Hf4ZnSnC2 (P-6m2) by GGA-PBEsol (remark: without LO-TO splitting) → ω_max(Γ) 600 cm^-1
WZrTa2Ge2 (I4mm), on the lattice of HfZrTa2Ge2 by GGA-PBEsol → density of states within about 0.2 eV of the Fermi energy 0.623 states/eV per atom
Cd4N2BrI (R-3m, no. 166) by DFT-LDA → volume per atom 18.8 Å³/atom
MnP-type NiSi by rev-vdW-DF2 → volume per atom 12.1 Å³/atom; vs lab value: volume = 12.10 Å³/atom (diffraction)